Calculated properties

SnSe2 (Fd-3m) | PBE+D3 | calculated VBM–CBM gap: 0.23 eV [measured: SnSe2 (P-3m1): band gap 1.23 eV (piezoreflectance and absorption)]